## C16H10ZnN4O2 [P-1], at 2 GPa
HSE06+D3 results
mean atomic volume: 9.1 Å3/atom

## HgCo2RhSc4 [R-3m], +2.4% biaxial strain in the (0001) plane
DFT-r2SCAN results
density of states within about 0.2 eV of the Fermi energy: 0.635 states/eV per atom
spin polarisation of the electronic states near the Fermi level: -8.24 %
maximum atom-resolved spin moment: 1.680 μB

## TiSnTaS6 [P3m1]
r2SCAN+D3(BJ) results
mean atomic volume: 20.5 Å3/atom

## chalcopyrite GaAgTe2, at 2 GPa
DFT-PBEsol results
mean atomic volume: 28.7 Å3/atom
measured: GaAgTe2 (I-42d) at ambient pressure: volume = 29.51 Å³/atom (diffraction)

## KRhGeS4 [Imma]
DFT-HSE06 results
remark: doubtful
electron band mass: 0.85 m0

## Ni2IrRu7 [P3m1]
DFT-r2SCAN results
mass per unit volume: 12.92 g cm⁻³
avg. NN distance r_NN: 2.586 Å
a-axis length: 2.687 Å
length of lattice vector c: 20.91 Å
mean distance d_avg of the 12 nearest atoms from the Ir site: 2.687 Å

## FeCo3Pd3 [R3m]
MACE-MPA-0 (machine-learned potential) results
lowest q = 0 optical phonon frequency ν_opt (minus sign if imaginary): 52.54 cm^-1

## Ga4In3AlN6Sb2 [Pm]
DFT-HSE06 results
calculated E_g: 0.00 eV

## Al5Co6Si [Cmmm]
HSEsol results
calculated E_g: 0.00 eV

## SrMnGa3 [Pm-3m]
SevenNet-l3i5 (machine-learned potential) results
mean atomic volume: 21.5 Å3/atom

## Zn2PbK2S4 [C2/m]
SevenNet-l3i5 (machine-learned potential) results
remark: without LO-TO splitting
top zone-centre optical mode: 298 cm^-1

## Sn4HfSe10 [P-3m1], +1% biaxial strain in the (0001) plane, other dimensions held
r2SCAN+D3(BJ) results
hole effective mass m_h* harmonically averaged over directions: 0.832 m0
strain-induced change in total energy: 2.169 meV/atom
average in-plane stress (tensile positive): 1.367 GPa

## InGa4P4Sb [Cm], on the lattice of InGa4As4Sb
DFT-r2SCAN results
avg. NN distance r_NN: 2.467 Å
mean distance d_avg of the 4 nearest atoms from the P site: 2.500 Å

## hcp Mn [P63/mmc], at 10 GPa, started as hcp
PBEsol+SOC results
density of states within about 0.2 eV of the Fermi energy: 1.268 states/eV per atom
ΔH relative to P63/mmc: -15.34 meV/atom

## Ba2LaRhO6 [C2/m]
BEEF-vdW results
remark: doubtful: it includes the strain energy of another functional's geometry
formation energy per atom: -2.33 eV/atom

## PdMoTiTa [P4mm], on the lattice of HfTiMoPd
DFT-r2SCAN results
density of states within about 0.2 eV of the Fermi energy: 0.757 states/eV per atom
mean Fermi velocity ⟨v_F⟩: 3.571 10⁵ m/s

## ZnSc2GdN [P4/mmm]
MACE-MPA-0 (machine-learned potential) results
mean atomic volume: 18.7 Å3/atom

## RhSrBaH5 [Imm2], -1.2% uniaxial strain along [100]
MS2 results
electron band mass: 0.70 m0

## ZnSbAs [P3m1]
DFT (LDA) results
mean atomic volume: 20.3 Å3/atom

## Mn8CrVHf6 [I4/mmm], on the lattice of Ti6VCrMn8
PET-OMat-S (machine-learned potential) results
B_0: 289 GPa

## Ti4InN2S [P-6m2]
PET-OMat-S (machine-learned potential) results
remark: without LO-TO splitting
top zone-centre optical mode: 566 cm^-1

## Al2HfF8 [C2/m], +2% biaxial strain in the (010) plane
SevenNet-0 (machine-learned potential) results
mean atomic volume: 14.2 Å3/atom

## VSi2C3 [Cmc21], Cmc21 order with 44% unlike pairs
DFT-r2SCAN results
calculated E_g: 0.00 eV

## La2C2N4O [C2/c]
r2SCAN0 results
calculated min. direct gap: 5.869 eV